| Crystal | Space group | System | Functional | Remark | Result | expt. |
|---|---|---|---|---|---|---|
| LiSr<sub>3</sub>IrO<sub>6</sub> | R-3c, #167 | ε<sub>biax</sub> = +1% in the (0001) plane, all other strains zero | DFT-PBE | - | computed energy gap 0.00 eV | - |
| hexagonal diamond silicon | P6<sub>3</sub>/mmc, #194 | - | PET-MAD-S 1.6 (machine-learned potential) | - | G<sub>Hill</sub> 55.51 GPa; Young's modulus E in the Hill approximation 137.4 GPa; second-order elastic constant C<sub>11</sub> 166.6 GPa; second-order elastic constant C<sub>12</sub> 53.78 GPa; second-order elastic constant C<sub>13</sub> 36.82 GPa; second-order elastic constant C<sub>33</sub> 197.4 GPa | Si (Fd-3m): shear modulus 66.2 GPa, Young's modulus 160 GPa (roughly) |
| NaCl-type indium monotelluride | - | -3% axial strain in the [001] direction | DFT-r2SCAN | - | lowest optical-branch frequency at the BZ center (negative for an imaginary mode) 65.21 cm^-1 | - |
| TiSiO4 | P2 | - | rigid-ion Morse (force field) | - | mean atomic volume 15.5 Å3/atom | - |
| InGaN<sub>2</sub> | Pmc2<sub>1</sub>, #26 | -0.75% axial strain in the [010] direction | PET-MAD-S 1.6 (machine-learned potential) | without LO-TO splitting | highest Γ-point phonon frequency 661 cm^-1 | - |
| In<sub>5</sub>GaNAs<sub>5</sub> | P3m1, #156 | - | DFT-r2SCAN | - | mean atomic volume 25.7 Å3/atom | - |
| KPtS6I | P-31m | - | DFT-PBE | doubtful: it includes the strain energy of another functional's geometry | E<sub>form</sub> 0.11 eV per atom | - |
| wurtzite InAs | P63mc | - | AM05 | doubtful | second-order elastic constant C<sub>44</sub> 21.79 GPa; VRH Poisson's ratio 0.289; theoretical Vickers hardness (H<sub>v</sub>, empirical model) 3.947 GPa; polycrystalline longitudinal elastic wave velocity v<sub>l</sub> 3.989 km s⁻¹; shear sound speed (polycrystalline) 2.171 km s⁻¹; θ<sub>D</sub> from elastic constants 236.3 K | InAs (F-43m): Poisson's ratio 0.3, nanoindentation hardness 5 GPa, longitudinal speed of sound 4.28 km/s, transverse speed of sound 2.35 km/s; InAs (sphalerite, F-43m): Debye temperature 249 K |
| Ga<sub>2</sub>PAs | P3m1, #156 | in the In<sub>2</sub>PAs lattice | GFN1-xTB (tight binding) | - | lowest optical-branch frequency at the BZ center (negative for an imaginary mode) 47.86 cm^-1 | - |
| GeSiN<sub>2</sub>O | Cm, #8 | -3% axial strain in the [010] direction | DFT-PBE | - | computed energy gap 3.40 eV | - |
| In | C2/m | - | DFT-PBE | - | mean atomic volume 27.8 Å3/atom | In (I4/mmm): volume 26.14 Å³/atom (diffraction) |
| In<sub>3</sub>Al | P4/mmm, #123 | - | DFT-r2SCAN | - | mean atomic volume 23.8 Å3/atom | - |
| Ga3InN4 | Cm | - | WC | - | hole eff. mass (directional harmonic avg.) 0.328 m_0 | - |
| ScSbSeTe<sub>2</sub> | - | 2D form | DFT-PBE | doubtful | E<sub>vac</sub> − E<sub>CBM</sub> 4.29 eV | - |
| Mo2SSeTe2 | P-6m2 | P-6m2 order with 14% unlike pairs | DFT-r2SCAN | doubtful: it includes the strain energy of another functional's geometry | energy relative to the P3m1 ordering 0.696 meV per atom | - |
| BaB<sub>2</sub>ZrO<sub>6</sub> | R-3, #148 | ε<sub>biax</sub> = +2% in the (0001) plane, all other strains zero | DFT-PBEsol | - | electron band mass 1.10 m_0 | - |
| FeCoO<sub>4</sub> | - | 2D form | DFT (LDA) | doubtful | spin polarisation near the Fermi level -67.23 % | - |
| Al2O3 | R-3 | -4.5% biaxial strain in the (0001) plane | DFT-PBE | - | mean atomic volume 8.6 Å3/atom | unstrained Al2O3 (R-3c): volume 8.50 Å³/atom (diffraction) |
| TiMoCo<sub>6</sub> | P-6m2, #187 | -1.2% (0001) biaxial strain | DFT-PBEsol | - | mean atomic volume 10.8 Å3/atom | - |
| cobalt bromide | - | 2D form, +2.4% uniaxial strain along the shortest lattice vector, other dimensions fixed | DFT-PBEsol | - | E<sub>vac</sub> − E<sub>F</sub> 5.73 eV | - |
| TiWAl | P-6m2, #187 | - | RPBE | - | mean atomic volume 16.3 Å3/atom | - |
| Al<sub>2</sub>B<sub>3</sub>N<sub>5</sub> | Fmm2, #42 | - | HSE06@PBE | - | computed E<sub>g</sub>^dir 4.524 eV | - |
| Sn<sub>3</sub>GeO<sub>8</sub> | Immm, #71 | - | DFT-PBEsol | - | mean atomic volume 11.5 Å3/atom | - |
| rock-salt tin monoselenide | Fm-3m, #225 | - | DFT-PBEsol | - | polycrystalline longitudinal elastic wave velocity v<sub>l</sub> 3.902 km s⁻¹; shear sound speed (polycrystalline) 2.181 km s⁻¹; θ<sub>D</sub> from elastic constants 242.9 K | SnSe (Pnma): transverse speed of sound 1250 m/s (ultrasonic pulse echo), Debye temperature 189 K (polycrystal, calorimetric, T^3 term of the low-temperature heat capacity); SnSe (α, Pnma): longitudinal speed of sound 2717 m/s, or 2.717 km/s |